Computed values

PBE+U gives BaLa2Fe2O7 in I4/mmm a cell volume per atom of 13.7 Å3/atom.
DFT (PBE) predicts that Ta₃VO₁₀ in Amm2 has a cell volume per atom of 16.8 Å3/atom.
r2SCAN meta-GGA predicts that VTiCN in R3m (+2.4% uniaxial strain along [0001]) has a cell volume per atom of 9.4 Å3/atom.
In the lab, unstrained TiO2 (P42/mnm) shows a volume of 10.41 Å³/atom (diffraction). GFN1-xTB (tight binding) gives TiO₂ in P3₂21 (under biaxial strain of +1.6% in the (0001) plane) a cell volume per atom of 17.2 Å3/atom.